{"formula": "a-HfO2 (6.7 OH/nm²)", "case": "reaction MoCl5 → MoCl4* + Cl* at a full inhibitor layer of (dimethylamino)trimethylsilane (bound by SiMe3(NMe2) + H* → SiC3H9* + C2H7N; 2.5 per nm²), 1.19 nm² cell, gas at 10 Pa", "xc": "transition-state theory on r2SCAN+rVV10", "remark": "not checked against measurements; one patch of a glass that a learned potential made; the product can fall back, so it assumes a further step that takes 1 s; with estimated vibrations", "base-10 logarithm of the per-site net rate in s⁻¹ at 250 °C, assuming no competing reactions": -15.9, "base-10 logarithm of the per-site net rate in s⁻¹ at 400 °C, assuming no competing reactions": -15.4, "base-10 logarithm of the per-site net rate in s⁻¹ at 550 °C, assuming no competing reactions": -15.1}
{"formula": "wurtzite zinc(II) oxide", "case": "Zn monovacancy paired with a Cu-on-Zn substitution (V_{Zn}–Cu_{Zn}), charge +1, spin 2, about C1 symmetry, nucleus: Cu with 4 O at 1.82 to 1.94 Å, part of the defect and with the most spin", "xc": "hybrid DFT (HSE06)", "remark": "the ground state is unsure; sensitive to the k-mesh", "N↑ − N↓ in the atom's Voronoi cell [electrons]": 0.989, "s-orbital spin population in the atom's PAW sphere [electrons]": -0.007, "p-projected spin magnetization within the atom's PAW sphere [electrons]": 0.015, "integrated d spin density inside the atomic PAW sphere [electrons]": 0.964}
{"formula": "amorphous InGaZnO_x (In/Ga/Zn molar ratio 1/2/1)", "case": "metal with a share of the trapped electrons at interstitial H (charge -1; with two electrons trapped on metals)", "xc": "HSE06 on r2SCAN geometries", "remark": "such values missed their lab check, which had only other elements; a learned potential made the glass; some sites may ionize in a larger cell; most sites include a lasting rearrangement of the glass; most sites are probably less stable than at charge +1", "mean magnitude of the ¹¹⁵In quadrupolar coupling constant C_Q over 14 sites where that atom is In [MHz]": 348, "lowest absolute value of C_Q(¹¹⁵In) across 14 sites occupied by indium [MHz]": 221, "¹¹⁵In quadrupole coupling e²qQ/h (C_Q), largest magnitude among 14 sites occupied by In [MHz]": 478, "¹¹⁵In NQCC (C_Q) magnitude scatter (1σ, N = 14 In sites) [MHz]": 73, "absolute value of C_Q(¹¹⁵In), averaged over the 5 sites with 3-fold oxygen coordination [MHz]": 393, "absolute value of C_Q(¹¹⁵In), averaged over the 7 sites with 4-fold oxygen coordination [MHz]": 328}
{"formula": "Os (osmium)", "sg": "P63/mmc", "case": "free-standing (10-10) slab, 1.9 nm thick,, 16 atomic layers, both faces Os-terminated and cut 0.79 Å above the next layer, 300 K, current along [1-210]", "xc": "PBEsol on rescaled r2SCAN geometries", "remark": "not checked against measurements; functionals differ widely on its moments", "ballistic conductance per unit width G/W [G₀/nm]": 28.0, "ballistic conductance per unit area [×10¹⁵ S/m²]": 1.15, "bulk-normalized ballistic conductance per area": 0.964, "CRTA conductivity divided by the bulk value at identical τ": 0.786}
{"formula": "clean Ru(0001) surface", "case": "reaction [C2H5S]* + HfCl4 → Cl* + [C2H5S]HfCl3 at a full inhibitor layer of ethanethiol (bound by EtSH → C2H5S* + ½ H2; 6.3 per nm²), 1.57 nm² cell", "xc": "r2SCAN+rVV10", "remark": "not checked against measurements; from a constrained structure, not a true saddle", "transition-state level, with the zero of energy at the separated reactants [eV]": 1.24, "reaction barrier from the adsorbed state [eV]": 1.65}
{"formula": "gas-phase reaction MoO2(NEtMe)2 → MoO2(NEtMe) + NEtMe", "xc": "PBE0-D3(BJ)", "remark": "not checked against measurements", "bond-breaking enthalpy at 298 K [kJ/mol]": 316.7, "reaction entropy change at 298 K, 1 bar [J/(mol K)]": 202}
{"formula": "the gas-phase dissociative ionization e⁻ + RuO2H2 → RuO2H + H⁺ + 2 e⁻", "xc": "B2GP-PLYP-D3(BJ)//ωB97X-D3(BJ)", "remark": "not checked against measurements", "reaction threshold energy from thermochemistry at 0 K [eV]": 16.59}
{"formula": "diffusion of the As interstitial or interstitialcy along the Σ5 (210)[001] symmetric tilt grain boundary in diamond-cubic Si", "case": "charge 0", "xc": "hybrid DFT (HSE06)", "remark": "not checked against measurements", "activation energy for migration along [001] [eV]": 0.99, "activation energy for migration along [1-20] [eV]": 1.71, "lowest activation energy for migration along the boundary minus that in the bulk [eV]": 0.81, "migration barrier in the easiest direction minus the bulk's, plus the segregation energy [eV]": -0.97}
{"formula": "aqueous-phase conversion of [VO2Cl(OH)]⁻ to [VO3Cl]²⁻ with release of H⁺", "xc": "LC-ωPBE-D3(BJ)/SMD//B3LYP-D4 with no outer waters and a literature proton hydration energy", "remark": "the same calculation in ωB97M-V/SMD missed its lab check; the method's mean absolute error on like measurements is 4.1 log units", "pK_a at 25 °C": 13.9}
{"formula": "first TS on the Si–O cleavage pathway for F⁻ attack on the SiO2 model cluster Si(OSiH3)(OH)F-OSiH3 in aqueous solution", "case": "3 further explicit waters, etchant at 1 mol/L, associative path; at this point: Si-F forms", "xc": "B3LYP-D4/C-PCM", "length of the Si–O bond to the leaving group [Å]": 1.627, "imaginary frequency magnitude [cm^-1]": 147, "forming Si–F bond distance [Å]": 2.369, "∠(forming bond, bond to LG) [°]": 81}
{"formula": "CaGa", "sg": "Cmcm", "case": "axes a < c < b", "xc": "DFT (r2SCAN)", "remark": "the lattice has imaginary phonons at 295 K in one or more functionals", "lattice parameter a [Å]": 4.125, "lattice parameter b [Å]": 11.459, "lattice parameter c [Å]": 4.361, "experimental value": "a = 4.193, b = 11.447, c = 4.385 Å (diffraction, on the paper's own axes)"}
{"formula": "Σ15 (5-12)[11-2] symmetric tilt grain boundary in L12 Al3Sc", "xc": "r2SCAN + Landauer transport", "remark": "this method missed its lab check on pure metals' clean boundaries", "areal resistance [fΩ m²]": 1.49, "average reflection probability R [%]": 46.2, "Landauer conductance per unit cross-sectional area [×10¹⁵ S/m²]": 0.3098}
{"formula": "gas-phase reaction Cu(acac)(PEt3) → Cu(acac) + PEt3", "case": "acac: acetylacetonato", "xc": "a collision-limit estimate on CCSD(T)//PBE0-D3(BJ)", "remark": "not checked against measurements", "log10 of an upper bound on the high-pressure rate constant in s⁻¹ at 200 °C": -2.4, "log10 of an upper bound on the high-pressure rate constant in s⁻¹ at 300 °C": 1.3, "log10 of an upper bound on the high-pressure rate constant in s⁻¹ at 400 °C": 3.9}
{"formula": "•Ge≡Ge3 defect near the GeO2/Ge(001) interface", "case": "0.9 Å into the Ge from interface 1, total charge +1, reaction: Ge-H + H in a bond of the channel → bare Ge + H2", "xc": "hybrid DFT (HSE06)", "remark": "one path at one site in one model; an end point may not be fully relaxed; more than one step, with one saddle converged; the path dips below its end; not checked against measurements", "activation energy for the reverse reaction, Ea,r [eV]": 0.83}
{"formula": "Pd2Si (palladium silicide)", "sg": "P-62m", "xc": "RPBE", "remark": "not checked against measurements; the phonons aren't converged", "(ρ₀λ)_a, constant mean free path [×10⁻¹⁶ Ω m²]": 22.1, "ρ₀λ product along c (constant mean free path approximation) [×10⁻¹⁶ Ω m²]": 14.3, "(ρ₀λ)_avg, average over transport directions, constant mean free path [×10⁻¹⁶ Ω m²]": 18.7}
{"formula": "a-Si3N4 surface bearing 4.3 NH2 groups and 4.3 NH groups per nm²", "case": "reaction [C2H3O2]* + Ru(PhEt)(Et-chd) → [C2H3O2]Ru(PhEt)* + Et-chd (Ru(PhEt)(Et-chd) = (1-ethyl-1,4-cyclohexadiene)(ethylbenzene)ruthenium) at a full inhibitor layer of acetic acid (bound by AcOH + NH2* → C2H3O2* + NH3; 4.3 per nm²), 1.16 nm² cell", "xc": "optB88-vdW//r2SCAN+rVV10", "remark": "not checked against measurements; from a constrained structure, not a true saddle; its edge-sharing tetrahedra may be unusually reactive; one patch of a glass that a learned potential made; the products lie above the transition state; the slab has a lower form", "transition-state level, with the zero of energy at the separated reactants [eV]": 1.25}